DFT results

Al2ScYO6 in P-3m1, no. 164; r2SCAN meta-GGA; enthalpy of formation -3.58 eV/atom
SnInCu9Sb in P4mm, no. 99; GGA-PBE; enthalpy of formation 0.06 eV/atom
NiCoFe in P3m1, no. 156; GGA-PBEsol; enthalpy of formation 0.04 eV/atom
HfZr2MoN4 in C2/m; PET-OMat-S (machine-learned potential); enthalpy of formation -1.45 eV/atom
PdLi2H4 in I4/mmm, no. 139; r2SCAN meta-GGA (remark: doubtful: it includes the strain energy of another functional's geometry); enthalpy of formation -0.36 eV/atom
NaKGe7 in P3m1, no. 156; r2SCAN+SOC (remark: doubtful: it includes the strain energy of another functional's geometry); enthalpy of formation 0.10 eV/atom
AlCuAgPt in Pmmm, no. 47; TPSS (remark: doubtful: it includes the strain energy of another functional's geometry); enthalpy of formation -0.36 eV/atom
CrZrHfN3 in P3m1, no. 156; SCAN (remark: not the ground state; doubtful: it includes the strain energy of another functional's geometry); enthalpy of formation -1.59 eV/atom
ordered SnS0.6Se1.4 in P3m1, no. 156; r2SCAN+D3(BJ); enthalpy of formation -0.47 eV/atom
GaIn2ScO6 in R-3, no. 148, R-3 order with 0% unlike pairs; SevenNet-0+D3(BJ) (machine-learned potential); enthalpy of formation -2.21 eV/atom
ZrSn3Se5Te3 in P3m1; DFT-LDA (remark: doubtful: it includes the strain energy of another functional's geometry); enthalpy of formation -0.45 eV/atom
NiScRbN2 in P-4m2, no. 115; GGA-PBEsol (remark: doubtful: it includes the strain energy of another functional's geometry); enthalpy of formation -0.55 eV/atom
BiIn2Ag2 in Cm, no. 8; AM05 (remark: doubtful: it includes the strain energy of another functional's geometry); enthalpy of formation 0.07 eV/atom
Cr6BSnSi in P-6, no. 174; GGA-PBEsol; enthalpy of formation -0.06 eV/atom
HfWC2 in Imma; PET-OMAD-S (machine-learned potential); enthalpy of formation -0.47 eV/atom
Li2HOI in Pnma; GGA-PBEsol; enthalpy of formation -1.54 eV/atom
antifluorite Mg2Si; DFT-LDA; enthalpy of formation -0.17 eV/atom [observed: formation enthalpy -67 kJ/mol]
Sb2Sr2CaCu2O8 in I4/mmm, no. 139; MACE-MPA-0 (machine-learned potential) (remark: doubtful: it includes the strain energy of another functional's geometry); enthalpy of formation -1.77 eV/atom
ZrTa2C3 in Immm, no. 71; PET-OMAD-S (machine-learned potential); enthalpy of formation -0.82 eV/atom
RuVB in Pmma, no. 51; GGA-PBE; enthalpy of formation -0.54 eV/atom
MoZrN2 in R-3m, no. 166; DFT-LDA (remark: doubtful: it includes the strain energy of another functional's geometry); enthalpy of formation -1.36 eV/atom
Ni4Pt3PdSi8 in Pm, no. 6; DFT-LDA (remark: doubtful: it includes the strain energy of another functional's geometry); enthalpy of formation -0.63 eV/atom
TiAl2SrO6 in P4/mmm, no. 123; AM05 (remark: doubtful: it includes the strain energy of another functional's geometry); enthalpy of formation -2.79 eV/atom
Ge2Ga2Te5 in P-3m1; PET-OMAD-S (machine-learned potential) (remark: doubtful: it includes the strain energy of another functional's geometry); enthalpy of formation -0.14 eV/atom
ordered Zn0.5Cd0.5Ga2Se4 in C2, no. 5; GGA-PBEsol; enthalpy of formation -0.58 eV/atom
Sn2OH2 in C2/m; r2SCAN meta-GGA (remark: doubtful: it includes the strain energy of another functional's geometry); enthalpy of formation -0.29 eV/atom
Nb5C6 in P63/mcm; DFT-LDA (remark: doubtful: it includes the strain energy of another functional's geometry); enthalpy of formation -0.10 eV/atom
VZrHf2O8 in Pmm2, no. 25; GGA-PBE; enthalpy of formation -3.10 eV/atom
ordered Ge2.5Sn0.5N4 in Pm, no. 6; vdW-DF-C09; enthalpy of formation -0.17 eV/atom
BiGaPt2Mn2 in R3m, no. 160, spins ferromagnetic; GGA-PBEsol (remark: doubtful: it includes the strain energy of another functional's geometry); enthalpy of formation -0.12 eV/atom
Ta2LuLaS8 in Cm, no. 8; GGA-PBE; enthalpy of formation -1.27 eV/atom
LiBe2Ge2 in P4/nmm; r2SCAN+D3(BJ) (remark: doubtful: it includes the strain energy of another functional's geometry); enthalpy of formation 0.00 eV/atom